DFT results

Formula, Symmetry, Case, Method, Remark, Result, experimental value
Ba2TiSnO6, Fm-3m, -, DFT (LDA), -, density 6.842 g/cm³; mean distance to the nearest neighbour 2.148 Å; lattice constant a 8.049 Å; mean distance from the Ba site to its 12 nearest neighbours 2.846 Å, -
Re3B, Cmcm, -, DFT (PBE), -, lattice constant a 2.903 Å; lattice constant b 9.395 Å; lattice constant c 7.344 Å; density 18.88 g/cm³; mean distance to the nearest neighbour 2.234 Å, "a = 2.89, b = 9.313, c = 7.258 Å (diffraction, on the paper's own axes), density 19.36 g/cm³ (orthorhombic, theoretical density from lattice)"
BiSbSeTe₂, -, two-dimensional structure, PBE+D3(BJ), doubtful, electron affinity 4.46 eV, -
WAl₅, P6₃22, -, EAM (force field), -, bulk modulus 74 GPa, -
SnGeSi2O8, Pm, -0.75% biaxial strain in the (100) plane, rigid-ion Morse (force field), -, "energy relative to the unstrained cell 1.565 meV/atom; mean in-plane stress, positive in tension -3.562 GPa", -
InGaAsBi, Cm, on the lattice of InGaAsSb, WC, doubtful, density of states within about 0.2 eV of the Fermi level 0.051 states/eV per atom, -
ordered Na₀.₅Li₀.₅ScHf₂O₆, Pm, -, WC, doubtful: it includes the strain energy of another functional's geometry, energy of formation -3.32 eV per atom, -
dimagnesium silicate, I4/mmm, -, GW (G0W0@PBE), -, calculated band gap 5.78 eV, Mg2SiO4 (Pnma): optical gap 8.4 eV (optical absorption and reflectivity)
WTi2VO8, C2/m, -0.5% biaxial strain in the (010) plane, PW91, -, density of states within about 0.4 eV of the Fermi level 0.500 states/eV per atom; spin polarisation near the Fermi level 44.78 %; largest spin moment on one atom 1.745 μB, -
cubic lead(II) zirconate, -, Pmmm initial structure, DFT (PBE), doubtful: it includes the strain energy of another functional's geometry, energy relative to the Pm-3m structure -0.02 meV/atom, -
CuAu-I ordered In₀.₅Ga₀.₅As, -, -, DFT (PBEsol), "doubtful: the run may have ended in a false, metastable or unconverged electronic or spin state", longitudinal speed of sound in a polycrystal 4.311 km/s; transverse speed of sound in a polycrystal 2.348 km/s; elastic Debye temperature 265.3 K, -
ordered PbHf₀.₅Ti₀.₅O₃, I4mm, pressure: 7.5 GPa, DFT (PBEsol), -, lowest optical phonon at the zone centre (negative if imaginary) -85.75 cm⁻¹; mean electronic relative permittivity 7.083; long-wavelength refractive index (mean over directions) 2.661; birefringence (extraordinary less ordinary index) -0.047, -
smithsonite (zinc(II) carbonate), -, "(10-10) biaxial strain, ε = +1.5%", DFT (PBE), -, mean electron mass 0.66 electron masses, -
ordered CdS₀.₂₅Se₀.₂₅Te₀.₅, Pm, pressure: 1 GPa, PBE+D3, doubtful, hole mass (harmonic mean over directions) 0.142 m_e, -
As₄P₃Br₃, -, "two-dimensional structure, εxx = +2.4%, other strain components zero, x ∥ shortest lattice vector", HSE06@PBE, doubtful, electron affinity 4.43 eV, -
YMnS₃, Pm-3m, -, DFT (PBEsol), -, volume 18.5 Å³ per atom, -